We ran HSE06@PBE on Zn4S3Se in P3m1, no. 156 (-1% strain applied along the [11-20] axis) and found that its theoretical VBM–CBM gap is 2.68 eV.

We ran rVV10 on SnPtTe4 in P-3m1 and found that its theoretical VBM–CBM gap is 0.00 eV.

When Li2Ti3NbO8 in R-3m is calculated with PBE, the theoretical VBM–CBM gap is 0.00 eV.

We ran revPBE+D3 on elemental sulfur in P3221, no. 154 (at 3 GPa) and found that its theoretical VBM–CBM gap is 1.15 eV. Experiment gives S (Fddd) at ambient pressure a band gap of 2.65 eV (298 K).

When a sheet of PbGeS2Se2 is calculated with HSE06, the theoretical VBM–CBM gap is 0.00 eV.

When PbLa2TiO6 in R-3, no. 148 is calculated with WC, the theoretical VBM–CBM gap is 2.16 eV.

When GaB7N4P4 in Pmm2 is calculated with GFN1-xTB (tight binding), the theoretical VBM–CBM gap is 0.43 eV.

When CoNiAl2 in Pm (+1.6% biaxial strain in the (001) plane, other dimensions held) is calculated with PBEsol, the theoretical VBM–CBM gap is 0.00 eV.

When B3 zinc monoxide is calculated with HSE06@PBE, the theoretical VBM–CBM gap is 2.40 eV. In experiments on it, the band gap is 3.27 eV (zinc blende).

When Bi2RuAlO6 in P4/mmm, no. 123 (at 8 GPa) is calculated with HSE06, the theoretical VBM–CBM gap is 0.00 eV.

When InAl3O6 in Cm (-0.8% biaxial strain in the (001) plane) is calculated with PBEsol, the theoretical VBM–CBM gap is 3.30 eV.

We ran PBEsol on Ga6N5As in P3m1, no. 156 and found that its theoretical VBM–CBM gap is 0.00 eV.

We ran GW (G0W0@PBE) on MgZnO2 in P3m1, no. 156 and found that its theoretical VBM–CBM gap is 3.46 eV. When Mg0.5Zn0.5O (alloy) is measured, the band gap is 4.5 eV (film).

We ran r2SCAN+D3(BJ) on Sr2CuO2Br2 in I4/mmm (+2.25% uniaxial strain along [001]) and found that its theoretical VBM–CBM gap is 0.00 eV.

When geikielite (MgTiO3) in R-3 (-3% uniaxial strain along [11-20]) is calculated with PBE, the theoretical VBM–CBM gap is 3.51 eV. As measured, unstrained MgTiO3 (geikielite, R-3) has a band gap of 3.7 eV.

When Ga4AlSbAs4 in R3m, no. 160 is calculated with r2SCAN (remark: doubtful: so small a gap may close between the k-points), the theoretical VBM–CBM gap is 0.09 eV.

We ran HSEsol on SnZnSe2 in P4mm, no. 99 (at 2 GPa) and found that its theoretical VBM–CBM gap is 0.00 eV.

We ran LDA+U on disilver tungstate in Fd-3m, no. 227 and found that its theoretical VBM–CBM gap is 1.42 eV. In experiments on Ag2WO4 (Fd-3m), the band gap is 3.21 eV (powder, diffuse reflectance).

We ran SCAN on Zn3GeTe in Pmmm, no. 47 and found that its theoretical VBM–CBM gap is 0.00 eV.

We ran HSE06+D3(BJ)-ATM on SnTi2O6 in C2 and found that its theoretical VBM–CBM gap is 5.37 eV.

When Li2HfMoO6 in C2, no. 5 is calculated with PW91, the theoretical VBM–CBM gap is 2.60 eV.

When Sr2Co5Cd5 in P-6m2, no. 187 is calculated with AM05, the theoretical VBM–CBM gap is 0.00 eV.

We ran HSEsol on HfTiZr2Se8 in I-42m, no. 121 (remark: doubtful: the step to a band edge, which was taken from another method's bands, may not hold here) and found that its theoretical VBM–CBM gap is 0.98 eV.

We ran PBEsol+D3 on Zn2SeTe in P3m1, no. 156 (biaxially strained by +3% in the (0001) plane, cell otherwise fixed) and found that its theoretical VBM–CBM gap is 0.50 eV. Measurements on unstrained ZnSe0.5Te0.5 (alloy, F-43m) find a band gap of 2.12 eV.